DFT results

| crystal | symmetry | case | functional | remark | result | observed |
|---|---|---|---|---|---|---|
| rosiaite-type MnSb2O6 | - | - | PBEsol | - | maximum site-projected spin moment 4.478 μB | MnSb2O6 (P321): ordered moment 4.12 μB (for Mn, 6 K, neutron powder diffraction) |
| Sc2FeGa4Ge2 | #139 | - | PBEsol | - | lowest optical phonon frequency at Γ (imaginary shown as negative) 75.24 cm⁻¹ | - |
| C6H2Br2N2O | #19 | at 1 gigapascals | SOGGA11 | - | effective mass of electrons 5.07 m0 | - |
| ordered Hf2.5Zr0.5ZnO | #38 | - | r2SCAN | - | average DOS within approximately ±0.2 eV of the Fermi level 0.543 states/eV per atom | - |
| MgCdB4 | Cm | - | r2SCAN | - | reflectance at 589 nm 65.28 %; extinction coefficient at 589 nm 2.939; real refractive index (193 nm) 2.631 | - |
| SrPdAs2O6 | #160 | - | LDA | - | ΔH_f -1.48 eV per atom | - |
| TiMo2Si3Ge3 | #5 | [010] axis strained by +2.4%, remaining dimensions unchanged | LDA | - | average DOS within approximately ±0.2 eV of the Fermi level 0.380 states/eV per atom | - |
| Cd3Pb3Se2Te4 | Cm | - | r2SCAN | - | ΔH_f -0.51 eV per atom | - |
| W2RhAl3 | R-3m | - | SevenNet-0 (machine-learned potential) | - | elastic constant C44 75.95 GPa; ν_H 0.332; longitudinal wave velocity of the polycrystalline aggregate 5.395 km s⁻¹; isotropic aggregate V_S 2.704 km s⁻¹; Debye characteristic temperature from elastic data 369.8 K | - |
| MoNiAg2Al6 | #38 | - | HSE06 | - | cell volume per atom 15.0 A^3/atom | - |
| Y2MnNi4P3 | P-4m2 | - | PBEsol | without LO-TO splitting | top zone-centre optical mode 392 cm⁻¹ | - |
| ordered In0.5Ga0.5P0.5Sb0.5 | #17 | (001) plane strained biaxially by +2% | PBEsol | - | theoretical band gap 0.00 eV | - |
| Ca2CuF8 | #12 | (010) plane strained biaxially by +2% | SevenNet-l3i5 (machine-learned potential) | - | total energy per atom referenced to zero strain 4.636 meV per atom; average in-plane normal stress (+ tensile, − compressive) 2.627 GPa | - |
| monoclinic BaBiO3 | #12 | at 12 gigapascals | HSE06 | - | theoretical band gap 1.01 eV | - |
| NaIF | #139 | - | SevenNet-0 (machine-learned potential) | - | cell volume per atom 23.3 A^3/atom | - |
| TiAu2 | #139 | (110) plane strained biaxially by -1.5% | PBEsol | - | magnetic moment 0.09 μ_B/atom | - |